Simulation summary

Calculations on CdZn₅O₆ in Cm, #8 (under uniaxial strain of +1.6% in the [001] direction) with DFT-PBEsol yield a lattice constant a of 12.02 angstrom, a unit-cell parameter b of 3.266 angstrom, a lattice parameter c of 7.954 angstrom, a calculated density of 5.904 g/cm^3, a ⟨dNN⟩ of 1.989 angstrom and a shortest O–X distance (X in the first shell) of 1.948 angstrom. Calculations on TlInSeTe in Ima2, #46 (biaxial ε∥ = -1%, (010) plane) with DFT-PBEsol (remark: doubtful: the gap is so narrow that the bands may be inverted) yield an average electron effective mass of 0.39 m_0. Calculations on SiGe in P3m1, #156 (under uniaxial strain of +0.75% in the [0001] direction) with DFT-PBEsol yield a lowest ω_opt(Γ) (< 0 if imaginary) of 45.32 1/cm. With PET-MAD-S 1.6 (machine-learned potential), we obtain for In₃Al₃P₃Sb₂As in P1, #1 an E_form of -0.40 eV atom⁻¹. Calculations on a 2D slab of ZrTiP₂Cl₂ (biaxial in-plane strain ε = +0.5%) with DFT-PBE yield a calculated energy gap of 0.00 eV. Calculations on GeNiSi in F4̄3m, #216 with MACE-MPA-0 (machine-learned potential) (remark: without LO-TO splitting) yield a highest Γ-point phonon frequency of 252 1/cm. With DFT-PBEsol, we obtain for rutile-type silica a calculated energy gap of 5.38 eV. Experiment gives SiO2 (P42/mnm) an optical gap of 8.75 eV (single crystal, 290 K, optical absorption threshold). With SevenNet-l3i5 (machine-learned potential), we obtain for YGaAl2N4 in P-42m a K0 of 152 GPa. Calculations on pyrite-type iridium oxide ((111) plane strained biaxially by +2%, remaining dimensions unchanged) with DFT-PBE (remark: doubtful) yield an average DOS within approximately ±0.4 eV of the Fermi level of 0.634 states/eV per atom. With SevenNet-l3i5 (machine-learned potential), we obtain for HfSnSi₄Ge₆ in C222, #21 a lowest ω_opt(Γ) (< 0 if imaginary) of 50.89 1/cm. With DFT (LDA), we obtain for InGaAl₂O₆ in Cm, #8 (biaxial ε∥ = +0.5%, (001) plane) an average electron effective mass of 0.30 m_0. With GFN1-xTB (tight binding), we obtain for Ge3Si5 in Cm (-1.5% uniaxial strain along [100]) (remark: doubtful: the gap is so narrow that the bands may be inverted) a hole effective mass (harmonic mean over directions) of 0.186 m_0. Calculations on TlGeBrI₂ in Cm, #8 with DFT-PBEsol (remark: doubtful) yield a mean high-frequency relative permittivity of 6.426 and a n_avg (long-wavelength limit, mean over directions) of 2.535. With DFT (LDA), we obtain for hcp thulium in P6₃/mmc, #194 (biaxial ε∥ = -3%, (0001) plane) a strain perpendicular to the (0001) plane of 0.508 %. With SevenNet-l3i5 (machine-learned potential), we obtain for CoAuSn₈ in C222, #21 a cell volume per atom of 24.5 Å³ per atom. With rVV10, we obtain for Sn₂AsBr in Amm2, #38 (pressurized to 1.5 GPa) a cell volume per atom of 28.0 Å³ per atom. With PBEsol0, we obtain for ScInN₂ in P4/mmm, #123 a calculated energy gap of 2.05 eV. Calculations on MnZnOTe in P3m1, #156 (biaxial ε∥ = +2%, (0001) plane) with DFT-PBE yield a net spin moment of 1.25 μB/atom. With MACE-MPA-0 (machine-learned potential), we obtain for BaSrHfRuO₆ in F4̄3m, #216 a speed of sound (longitudinal, polycrystalline) of 6.144 km s⁻¹, a transverse sound velocity vt of the polycrystalline aggregate of 3.325 km s⁻¹ and an elastic Debye temperature θD of 461.4 K. With DFT (r2SCAN), we obtain for Ga2B3P5 in Imm2 an average electron effective mass of 0.36 m_0. Calculations on Ga₃AlP₄ in Cm, #8 (biaxial ε∥ = +3%, (001) plane) with WC yield an average electron effective mass of 0.16 m_0. Calculations on ZrTi₃O₈ in C222, #21 (+1.2% [100]/[010] shear strain) with DFT-PBEsol (remark: doubtful: the cells may differ in a second way, such as a distortion that only some of them made, so their differences needn't come from the stated change) yield an average electron effective mass of 0.67 m_0. With DFT-PBEsol, we obtain for LuGa3 in Pm-3m a K0 of 78 GPa. With DFT-PBEsol, we obtain for Mn₂PtNi₅ in P4/mmm, #123 (ε = -3% along [100], all other strain components zero) a ⟨dNN⟩ of 2.453 angstrom, a shortest Pt–X distance (X in the first shell) of 2.502 angstrom and a longest Pt bond length in the first coordination shell of 2.575 angstrom.